We ran r2SCAN+U on Ba4FeNbO8 (P2_1/c, monoclinic) and found that its calculated energy band gap is 2.96 eV.
When Y2NbO5 (P2_12_12_1, orthorhombic) is calculated with r²SCAN, the formation enthalpy is -3.44 eV atom⁻¹.
When Ca2MoCu (Pmc2_1, orthorhombic) is calculated with r²SCAN, the total magnetic moment per atom is 0.00 μB/atom.
We ran r2SCAN+U on Fe21Ga7O40 (C2) and found that its formation enthalpy is -1.77 eV atom⁻¹.
When Mn2Co3Ga (R-3m, rhombohedral) is calculated with r²SCAN, the compression modulus is 145 GPa.
When SnWO4 (Pnna, orthorhombic) is calculated with HSEsol, the volume is 13.4 A^3/atom. When SnWO4 (Pnna) is measured, the volume is 13.65 Å³/atom (diffraction).
We ran r²SCAN on Zr2Fe2In (Cmmm, orthorhombic) (remark: the magnetic order is undecided) and found that its total magnetic moment per atom is 0.00 μB/atom.
We ran r2SCAN+rVV10 on Ba4Sb2Se (I-42d, tetragonal) and found that its calculated density is 5.33 g/cm³, its formation energy with respect to competing phases is -15 meV per atom and its energy of cohesion is 4.08 eV atom⁻¹.
We ran r²SCAN on Be2P (Fm-3m, cubic) and found that its formation enthalpy is 0.21 eV atom⁻¹.
We ran r²SCAN on the (1-11) facet of GdRuO4 (P-1, triclinic) and found that its E_surf is 1.26 J m-2.
We ran HSE on FeV(BO3)2 (R-3, rhombohedral) and found that its maximum atomic magnetic moment μ_max is 4.10 μ_B, its magnetisation μ0M is 0.39 T and its ferromagnetic stabilization energy relative to the lowest competing magnetic order is -53 meV per magnetic atom.
We ran r2SCAN+rVV10 on SnGe2Sb (I4_1/a, tetragonal) and found that its calculated energy band gap is 0.00 eV.